First-principles data

Nb4NiSi (#124); DFT (PBE); volume per atom: 16.1 Å^3/atom
Hf3Zr3Al2N2 (Amm2), +3.6% biaxial strain in the (100) plane; DFT (PBEsol); volume per atom: 17.5 Å^3/atom
GeC (P3m1); GFN1-xTB (tight binding); volume per atom: 12.4 Å^3/atom
Zr2N2S (P63/mmc); DFT (PBEsol); volume per atom: 14.2 Å^3/atom [experiment: volume 14.47 Å³/atom (diffraction)]
Hf2ZrSiO8 (#8), external pressure of 2.5 GPa; DFT (PBE); volume per atom: 12.4 Å^3/atom
RbKAg2 (Fm-3m), at 2 GPa; PET-OMAD-S (machine-learned potential); volume per atom: 30.3 Å^3/atom
La6Mn4Pd13 (Im-3m); DFT (PBE); volume per atom: 20.6 Å^3/atom
SnPbS2 (#166); DFT (PBEsol); volume per atom: 24.6 Å^3/atom
fcc calcium; MEAM (force field); volume per atom: 43.4 Å^3/atom [experiment: volume 43.34 Å³/atom (diffraction)]
Er2FeC4 (#72); DFT (PBE); volume per atom: 12.6 Å^3/atom
Y2GaAlO6 (#187); DFT (PBE); volume per atom: 12.4 Å^3/atom
LiMnS2 (#166), -2.25% (10-10) biaxial strain; PET-OMat-S (machine-learned potential) (remark: not the ground state); volume per atom: 16.2 Å^3/atom
Pb4SSe2Te (#25); WC; volume per atom: 29.6 Å^3/atom
TiGeSi (#43); MACE-MPA-0 (machine-learned potential); volume per atom: 15.0 Å^3/atom
spinel nickel cobalt sulfide; PET-OMat-S (machine-learned potential); volume per atom: 14.5 Å^3/atom
BaFe2ZrO6 (P4/mmm); rigid-ion Morse (force field); volume per atom: 11.5 Å^3/atom
wurtzite gallium antimonide (#186); DFT (PBEsol); volume per atom: 28.4 Å^3/atom
Sn4Cd2Se3Te3 (#10), external pressure of 4 GPa; DFT (PBEsol); volume per atom: 25.6 Å^3/atom
Ir2Cu (I4/mcm), -1% biaxial strain in the (001) plane; PET-OMAD-S (machine-learned potential); volume per atom: 13.3 Å^3/atom
potassium (K) (#229); DFT (PBEsol); volume per atom: 70.9 Å^3/atom [experiment: volume 71.77 Å³/atom (66 K, diffraction)]
Ta6AuPd (#200); SevenNet-l3i5 (machine-learned potential); volume per atom: 17.9 Å^3/atom
nickelphosphide (trinickel phosphide); DFT (PBE); volume per atom: 11.0 Å^3/atom [experiment: volume 10.98 Å³/atom (diffraction)]
2H-lead iodide; DFT-LDA; volume per atom: 39.1 Å^3/atom [experiment: volume 41.79 Å³/atom (diffraction)]
AlSb (F-43m); PET-MAD-S 1.6 (machine-learned potential); volume per atom: 29.6 Å^3/atom [experiment: volume 28.86 Å³/atom (diffraction)]